DFT results

## tin oxide (Sn4O7) [P2/m]
r2SCAN results
Debye mean of the sound speeds: 3.38 km/s
highest sound speed in any direction: 6.96 km/s
lowest sound speed in any direction: 2.09 km/s
acoustic impedance of a polycrystal: 36.0 MRayl
least lattice thermal conductivity at 300 K by Cahill's model: 1.01 W/(m K)

## WMoSe2S2 [P-6m2]
HSE06+D3 results
net moment: 0.00 μB per atom

## RuInGa2 [Pmn21]
r²SCAN+rVV10 results
energy of formation: -0.32 eV per atom

## BaNb2O6 (barium metaniobate) [Pbam]
HSE06 results
theoretical least direct gap: 4.72 eV
theoretical band gap with spin-orbit coupling: 4.13 eV
density: 5.60 g/cm³
energy above competing phases: -52 meV/atom
experimental value: BaNb2O6 (phase not stated): density 5.44 g/cm³; BaNb2O6 (C2221): band gap 3.84 eV (powder, diffuse reflectance)